Simulation summary

formula; space group; case; method; remark; result; measured
F7 K1 Rb2 Zn2; I4/mmm, tetragonal; -; r²SCAN; -; computed bandgap energy 4.93 eV; -
Pb1 Rh2 Sc1; Fm-3m, cubic; -; r²SCAN; -; bulk modulus 155 GPa; -
F5 Rb2 Sb1; Cmcm, orthorhombic; -; HSE06; -; computed bandgap energy 6.12 eV; -
ScNi4As2; P42/mnm; (210) surface, no spin; r²SCAN; -; E_surf 1.59 J/m²; -
Sc2(SeO3)2(SeO4); P21/c; (100) surface; r2SCAN+rVV10; -; E_surf 0.48 J/m²; -
antiperovskite Cr3GaN; Pm-3m; -; PBEsol with the coupling to phonons; -; Sommerfeld coefficient 18.80 mJ/(mol K²); -
Mn2Fe7; P-3m1; (11-21) surface; r²SCAN; -; E_surf 2.27 J/m²; -
wulfenite (PbMoO4); I41/a; -; AFQMC on cohesion (with the RPA's size correction); -; "AFQMC cohesive energy 5.35 eV/atom; relative correlation contribution to the cohesive energy 58.2 %"; -
B1 Bi1 O3; P21/c, monoclinic; -; G0W0 with spin-orbit coupling; -; computed bandgap energy 4.63 eV; -
F6 In1 Na1 Rb2; Fm-3m, cubic; -; r²SCAN; -; ΔH_f -3.02 eV/atom; -
As2 Ga1 Ni7; I4/mmm, tetragonal; -; r²SCAN; -; "modulus of rigidity 69 GPa; Young's modulus (Y) 184 GPa"; -
PtSnSi; P4/nmm; -; r2SCAN+rVV10; -; atomic volume 19.1 A^3/atom; -
Ag2 Ge1 Hg1 Se4; P1, triclinic; -; r2SCAN+rVV10; -; "modulus of rigidity 13 GPa; Young's modulus (Y) 36 GPa"; -
Na3BeAlSi2O8; P21212; (011) surface; r²SCAN; -; E_surf 1.11 J/m²; -
D019 Ti3In; -; -; r²SCAN; -; "modulus of rigidity 49 GPa; Young's modulus (Y) 130 GPa"; -
As2 S5; Fdd2, orthorhombic; -; HSE06; -; computed bandgap energy 2.99 eV; As2 S5 (amorphous): optical gap = 2.2 eV (optical absorption edge)
F7 Sc1 Sr2; P21/c, monoclinic; -; HSE06; -; computed bandgap energy 9.01 eV; -
YCuSn2; Cmcm; -; r²SCAN; -; atomic volume 22.8 A^3/atom; -
LiAsTeO6; R3; -; r²SCAN; -; atomic volume 9.9 A^3/atom; -
Cd4 Se3 Te1; Pmm2, orthorhombic; -; HSE06; -; computed min. direct gap 1.28 eV; -
Mn1 O4 Rh2; Fd-3m, cubic; -; the RPA on formation and cohesion (on r2SCAN's orbitals); from α-Mn and O2 molecules; random-phase-approximation (RPA) formation energy -1.222 eV/atom; -
Nd3 P2 Te1; P-3m1, trigonal; -; r²SCAN; -; bulk modulus 75 GPa; -
palmierite-type Sr3V2O8; -; (11-20) surface; r2SCAN+rVV10; -; E_surf 0.95 J/m²; -
Cd4 S1 Se2 Te1; I-42m, tetragonal; (102) surface; r2SCAN+rVV10; -; E_surf 0.46 J/m²; -
Al1 Fe1 H6 K1; P312, trigonal; -; HSE06; -; computed min. direct gap 3.56 eV; -
Al1 Fe2 Mo1; Fm-3m, cubic; -; r²SCAN; not an altermagnet; "degree of spin polarisation of a current flowing in the best direction 0.00 %; maximum altermagnetic splitting ΔE_max 0.00 eV; mean altermagnetic spin-splitting energy ⟨ΔE⟩ 0.000 eV"; -
Hf1 O4 W1; Cmmm, orthorhombic; -; r²SCAN; -; ΔH_f -2.76 eV/atom; -
Mn3Se2S4; P3m1; -; r²SCAN; -; "modulus of rigidity 17 GPa; Young's modulus (Y) 42 GPa"; -
B4 Mn2 Mo1; Immm, orthorhombic; -; r2SCAN+DMFT at 600 K with a fixed double counting, paramagnetic; -; "computed paramagnetic-phase band gap from dynamical mean-field theory 0.0 eV; largest instantaneous local magnetic moment along one axis from DMFT 2.26 μB; DMFT long-time local moment along one axis in the paramagnetic state, maximum over sites 1.33 μB"; -
Ca1 N2 Si1; Cmce, orthorhombic; -; r²SCAN; -; atomic volume 12.6 A^3/atom; Ca1 N2 Si1 (Pbca): volume = 12.11 Å³/atom (150 K, diffraction)
Te2 Y1; P4/nmm, tetragonal; -; r2SCAN+rVV10; -; atomic volume 28.9 A^3/atom; -
Ta3Ga2; P4/mbm; -; r²SCAN; -; magnetic moment per atom 0.00 μ_B/atom; -